Calculated properties

Task: estimate the r2SCAN+rVV10 result for TlBiO2 (P21/m, No. 11).
Answer: average volume per atom 20.6 Å3/atom

Q: What does r2SCAN+rVV10 give for HgZrTe2 (P-3m1, No. 164)?
A: The average volume per atom is 32.3 Å3/atom.

Q: What does r2SCAN+rVV10 give for rorisite (CaClF) (P4/nmm)?
A: The average volume per atom is 16.8 Å3/atom.
Measurements on it find a volume of 17.23 Å³/atom (diffraction).

Q: What does r2SCAN give for Ca2MgGa2 (P4/mbm, No. 127)?
A: The average volume per atom is 25.4 Å3/atom.